SrC2 (P42/mnm) by LDA → volume 19.3 Å³/atom; vs experiment: SrC2 (I4/mmm): volume = 19.09 Å³/atom (diffraction)
ordered ZnS$_{0.5}$Se$_{0.5}$ (P-4m2) by DD-RSH-CAM → calculated smallest direct gap 3.417 eV
IrNiSi$_{4}$ (R-3m) by PBEsol → elastic constant C33 276.8 GPa, elastic constant C44 45.44 GPa, Poisson's ratio (Hill average) 0.382, longitudinal speed of sound in a polycrystal 5.784 km/s, transverse speed of sound in a polycrystal 2.526 km/s, elastic Debye temperature 350.4 K
PbSn$_{2}$ZnS$_{4}$ (Cm), +3% (100) biaxial strain by r²SCAN-L → energy relative to the unstrained cell 5.951 meV/atom, mean in-plane stress, positive in tension 1.340 GPa
HfVInN (P-3m1), lattice parameters set to HfTiInN values by r²SCAN → phonon-limited resistivity at 300 K 67.3 μΩ cm
VInO$_{3}$ (R-3) by PBEsol (remark: doubtful: differences from other cells or methods may come from unequal k-meshes, smearings or other settings; without LO-TO splitting) → highest zone-center phonon frequency 535 cm-1
tin disulfide (Pnnm) by PET-OMat-S (machine-learned potential) → volume 27.0 Å³/atom
Ti$_{6}$PtSn$_{2}$ (P-62m) by MACE-MPA-0 (machine-learned potential) → formation energy -0.43 eV/atom
magnesium metavanadate (C2/m), +1.6% biaxial strain parallel to (001), zero out-of-plane strain by PBEsol (remark: doubtful: this method may have relaxed the cell to another structure than the given one) → static dielectric constant 12.7
chalcopyrite CuAlS2 (I-42d), +1.5% biaxial strain in the (110) plane by HSE06 → calculated smallest direct gap 3.045 eV, energy relative to the unstrained cell 3.904 meV/atom, mean in-plane stress, positive in tension 2.215 GPa; vs experiment: unstrained CuAlS2 (I-42d): band gap = 3.5 eV (optical absorption and thermoreflectance)
YIrCoSi$_{2}$ (I-4m2) by PBEsol (remark: without LO-TO splitting) → highest zone-center phonon frequency 460 cm-1
Mo3N (R-3c), on the lattice of Ti3N by PBEsol+DMFT → largest lasting moment of a d shell in the paramagnet 0.094 μB, largest instantaneous moment of a d shell 1.783 μB, mass enhancement of the quasiparticles 1.148
BaMg$_{2}$AgAu (I4mm) by PET-OMat-S (machine-learned potential) → bulk modulus 37 GPa
SrCa$_{2}$S$_{3}$ (P-3m1) by PBEsol → mean electron effective mass 0.40 m_e
Mo2WN6 (C222) by BEEF-vdW → transverse speed of sound in a polycrystal 2.190 km/s, elastic Debye temperature 267.6 K
ordered In$_{0.6}$Ga$_{0.4}$P$_{0.6}$As$_{0.4}$ (Imm2), +2% (001) biaxial strain by HSE06 → lattice constant a 4.181 Å, lattice constant b 4.181 Å, lattice constant c 28.63 Å, density 4.822 g/cm³, mean distance to the nearest neighbour 2.504 Å, shortest distance from In to its first shell of neighbours 2.557 Å